Computed values

At the PBE level, a sheet of ZrSSe (remark: doubtful) shows an IP of 5.83 eV.

According to r2SCAN, ZnInAlO4 [Imma] (-4.5% uniaxial strain along [010]) has a CBM effective mass of 0.29 m0.

At the PBEsol level, TiFe2PbO6 [R3, #146] shows a formation energy of -1.72 eV per atom.

According to PET-OMAD-S (machine-learned potential), Al2InSbAs2 [Imm2, #44] has a lowest zone-centre optic mode frequency (negative when imaginary) of 49.56 cm^-1.

According to PBE+D3(BJ), VHf2Se3Te3 [P3m1, #156] has an a of 3.696 Å, a unit-cell edge length c of 18.86 Å, a calculated density of 7.648 g/cm3 and an average distance from each atom to its closest neighbor of 2.676 Å.

According to PBE, Au2MgSiS4 [Pmn21, #31] has a lowest zone-centre optic mode frequency (negative when imaginary) of 23.26 cm^-1.

At the HSE06@PBE level, ReSSe [P-1, #2] (under biaxial strain of -2% in the (001) plane) shows a theoretical band-gap energy of 1.76 eV. Measurements on unstrained ReSSe (alloy, P-1) find an optical gap of 1.39 eV (exciton peak in optical absorption).

At the PBEsol level, CdHgSSe [R3m] (-3% biaxial strain in the (0001) plane, other dimensions held) shows a lowest zone-centre optic mode frequency (negative when imaginary) of 19.33 cm^-1.

At the r2SCAN level, AuInSe [P4/mmm, #123] (remark: doubtful) shows an electronic density of states near the Fermi level (within about 0.2 eV) of 0.461 states/eV per atom and an average Fermi velocity of 6.632 10⁵ m/s.

At the PBEsol level, NbTi3Si8 [Pmm2] (+2% uniaxial strain along [100]) shows an a of 3.590 Å, a lattice parameter b of 3.549 Å, a unit-cell edge length c of 13.38 Å, a calculated density of 4.493 g/cm3, an average distance from each atom to its closest neighbor of 2.506 Å and a distance from silicon to the closest atom in its first coordination shell of 2.398 Å.

According to PBEsol, Ni3Mn3AsP2 [P-6, #174] (under biaxial strain of +1.2% in the (0001) plane) has a net spin moment of 0.77 μB per atom.

At the PBE level, rhombohedral Ni3Se2 [R32, #155] (under biaxial strain of -1.5% in the (0001) plane) shows a volume per atom of 15.0 Å³/atom. Measurements on unstrained Ni3Se2 (R32) find a volume of 15.22 Å³/atom (diffraction).

According to SevenNet-0 (machine-learned potential), Ti2TaNbSe8 [C2/m] has a volume per atom of 22.9 Å³/atom.

At the PET-OMat-S (machine-learned potential) level, Ru3RhCo2Al6 [Cm] (-3.6% biaxial strain in the (001) plane) shows a volume per atom of 12.3 Å³/atom.

At the r2SCAN level, NaSbTe2 [P4/mmm, #123] shows an E − E(P3m1) of -13.86 meV/atom.

According to PBEsol, CdS [P63/mmc, #194] (-1% strain applied along the [11-20] axis) (remark: without LO-TO splitting) has a highest phonon wavenumber at q = 0 (without LO–TO splitting) of 265 cm^-1. Experimentally, CdS (F-43m) has a highest zone-centre phonon of 246 cm⁻¹ (film, 4.1 nm, 100 K, in situ resonant Raman).

According to WC, Al2InScN4 [P2/m, #10] (remark: doubtful: it includes the strain energy of another functional's geometry) has a formation energy of -1.24 eV per atom.

According to PET-OMat-S (machine-learned potential), YPb3 [Pm-3m] has an elastic modulus C11 of 44.53 GPa, an elastic modulus C12 of 47.93 GPa and an elastic modulus C44 of 12.48 GPa.

According to PET-OMat-S (machine-learned potential), NiCo2Fe [P4/mmm, #123] (under biaxial strain of +0.5% in the (100) plane) has a volume per atom of 11.1 Å³/atom.

According to LDA (VWN), HgCdAsCl [P3m1, #156] has a theoretical band-gap energy of 0.00 eV.

According to PBE, Ti2N2O [Cmc21, #36] has a calculated density of 2.780 g/cm3, an a of 10.09 Å, a lattice parameter b of 6.052 Å, a unit-cell edge length c of 5.466 Å and an average distance from the Ti site to its 4 nearest neighbors of 1.895 Å.

At the HSE06@PBE level, CdK2Se2O6 [R-3m, #166] shows a theoretical band-gap energy of 5.47 eV. In experiments on it, the band gap is 4.77 eV (powder, UV-vis diffuse reflectance).

According to PBE, L10 TiGa [P4/mmm] (-2.4% biaxial strain in the (001) plane) has an electronic density of states near the Fermi level (within about 0.2 eV) of 0.746 states/eV per atom, an average Fermi velocity of 4.058 10⁵ m/s, a ΔE vs. the undeformed cell of 11.85 meV/atom and a half-trace of the in-plane stress tensor (compression negative) of -4.612 GPa.

At the LDA level, Al3GaSc2N6 [Cm, #8] (remark: doubtful) shows a harmonic average of the effective mass of holes over crystal directions of 2.767 m0.